DFT results

compound & space group & system & experimental value & functional & result \\
\hline
intermetallic RuNi4Al5 & P4/mmm, tetragonal & - & - & HSE12s & density of states N(E) averaged over approximately EF ± 0.4 eV 0.292 states/eV per atom \\
magnesium mercury zinc telluride (MgHgZn2Te4) & P3m1, trigonal & (11-20) facet, 11.0 Å thick layer & - & HSE & calculated band-gap energy 2.1 eV \\
diamond cubic Si (311) surface & Fd-3m, cubic & slab thickness 16.4 Å, H-passivated & - & DFT-LDA & E_vac − E_VBM 4.9 eV \\
AcOBr (100) surface & P4/nmm, tetragonal & 6.4 Å thick layer & - & HSE12 & calculated minimum direct energy gap 4.640 eV \\
titanium cobalt germanide (TiCo4Ge6) & - & (100) film, roughly 9 angstroms thick, using the ordered phase's crystallographic axes & - & GGA-PBEsol & calculated band-gap energy 0.0 eV \\
rubidium lithium iodide (Rb3Li2I5) & Immm, orthorhombic & (010) facet, 6.1 Å thick layer & - & GGA-PBEsol & surface energy γ 0.1 J m-2 \\
barium iridium oxide (BaIrO4) & C2/c, monoclinic & - & - & GGA-PBEsol & density of states N(E) averaged over approximately EF ± 0.4 eV 0.531 states/eV per atom; near-EF spin polarization 41.15 %; largest on-site spin moment 0.455 Bohr magnetons \\
iron cobalt germanide (Fe2CoGe) & F-43m, cubic & - & saturation moment per atom = 1.35 μB (polycrystal, 5 K, SQUID magnetometry at 5 T) & r²SCAN & magnetic moment per atom 1.5 μB/atom \\
intermetallic ScPd6Sn2 (10-10) surface & P-62m, hexagonal & 19.4 Å thick layer & - & GGA-PBEsol & WF 4.7 eV \\
intermetallic Pd2Cu2Sn (001) surface & C2/m, monoclinic & 13.6 Å thick layer & - & GGA-PBEsol & density of states N(E) averaged over approximately EF ± 0.2 eV 0.418 states/eV per atom \\
intermetallic CaYIr4 & F-43m, cubic & - & - & AM05 & density of states N(E) averaged over approximately EF ± 0.4 eV 0.804 states/eV per atom \\
Co (0001) surface & P6/mmm, hexagonal & 3.2 Å thick layer & bulk Co (phase not stated): band gap = 0 eV (a metal, no gap) & HSE & calculated band-gap energy 0.0 eV \\
Sr2SbSnP & P-1, triclinic & - & - & r²SCAN & calculated widest band gap in the vicinity of the Fermi level 0.633 eV; calculated occupied-unoccupied gap 0.633 eV \\
intermetallic ErTl & Pm-3m, cubic & - & - & PBEsol+U & calculated band-gap energy 0.0 eV \\
rhombohedral BaBiO3 & R-3 & Re substituting for Bi (site 1 of 2), 1 in 6 & - & PET-OMat-S (machine-learned potential) & substitution energy E_sub -3.6 eV \\
Ga2PSb (010) surface & Cm, monoclinic & 4.1 Å thick layer & - & HSE & surface energy γ 0.5 J m-2 \\